Simulation summary

PET-MAD-S 1.6 (machine-learned potential) run on NbPd2 (space group Immm) finished: E_f = -0.44 eV atom⁻¹
DFT-r2SCAN run on CuAgY (space group I4mm) finished: product of resistivity and electron mean free path in the ab plane = 14.23 10⁻¹⁶ Ω m², out-of-plane (c-axis) ρλ product = 17.63 10⁻¹⁶ Ω m²
DFT-PBEsol run on Zn2AuLa (space group R3m) finished: Debye temperature from elastic wave velocities = 184.1 K
DFT-PBEsol run on sodium tetrachloroindate (space group I-4) finished: calculated direct gap E_g,dir = 3.742 eV
DFT-HSE06 run on MnRu2Sb (space group Fm-3m) (remark: without LO-TO splitting) finished: ω_max(Γ) = 243 cm-1
DFT (LDA) run on orthorhombic SrPbO3 (space group Pnma) (remark: doubtful: it includes the strain energy of another functional's geometry) finished: E_f = -2.14 eV atom⁻¹; vs experiment: formation enthalpy = -949.4 kJ/mol (powder, 298.15 K, isoperibol solution calorimetry in 6M HCl)
DFT-r2SCAN run on In2AlN2Sb (space group P3m1) finished: calculated band gap = 0.00 eV
DFT-r2SCAN run on Al2Os2YB (space group P4/mmm) (remark: without LO-TO splitting) finished: ω_max(Γ) = 653 cm-1
PBEsol+SOC run on CuMoFr2I6 (space group Fm-3m), at 1 GPa (remark: not the ground state) finished: maximum atom-resolved spin moment = 2.390 μB, largest single-atom μ_orb (magnitude) = 0.006 μB
DFT-HSE06 run on lead(II) oxide (space group P213) finished: calculated band gap = 3.30 eV; vs experiment: PbO (tetragonal, P4/nmm): band gap = 1.9 eV (indirect)
DFT-PBEsol run on Al3Rh2Mo (space group P4/mmm) finished: min. optical phonon freq. at Γ (imag. as negative) = 118.2 cm-1
DFT-PBEsol run on LiNa2AsSe4 (space group I-4) (remark: doubtful) finished: average ε_∞ = 6.199, static refractive index n(0) averaged over directions = 2.490
MS1 run on Sr2OS (space group R-3m) finished: E_f = -2.46 eV atom⁻¹
MACE-MPA-0 (machine-learned potential) run on Ni9PtMn2 (space group P-3m1) finished: cell volume per atom = 11.7 Å³/atom
DFT-PBEsol run on VAgLiKTe4 (space group I-4), on the lattice of KNaLiVTe4 finished: min. optical phonon freq. at Γ (imag. as negative) = 30.75 cm-1
r2SCAN+D4 run on ordered AlP0.4As0.6 (space group I-4m2) finished: direction-averaged hole mass m_h (harmonic mean) = 0.338 m₀
PET-OMat-S (machine-learned potential) run on Nb2RuN (space group P-6m2) (remark: without LO-TO splitting) finished: ω_max(Γ) = 518 cm-1
HSE06+D3 run on YHTeSe (space group Pm) finished: cell volume per atom = 27.6 Å³/atom
DFT-r2SCAN run on Cd3PBrI2 (space group Pm), -1.5% uniaxial strain along [010] finished: min. optical phonon freq. at Γ (imag. as negative) = 23.91 cm-1, average ε_∞ = 4.828, static refractive index n(0) averaged over directions = 2.197
HSEsol run on NiIr2ScB (space group P4/mmm) finished: density of states N(E) averaged over approximately E_F ± 0.2 eV = 0.093 states/eV per atom
M06-SX run on Hg2MnZnS2Se2 (space group P1), +3% biaxial strain in the (001) plane finished: maximum atom-resolved spin moment = 4.538 μB
DFT-r2SCAN run on ordered Mg3Ga0.5Al0.5 (space group P4/mmm) finished: cell length a = 4.336 Å, c lattice constant = 8.674 Å, ρ = 2.470 g cm⁻³, nearest-neighbor distance averaged over all atoms = 3.059 Å
PET-OMat-S (machine-learned potential) run on LaBiO3 (space group R-3) finished: cell volume per atom = 17.7 Å³/atom
HLE16 run on PbSr2 (space group Fm-3m) finished: direction-averaged hole mass m_h (harmonic mean) = 0.681 m₀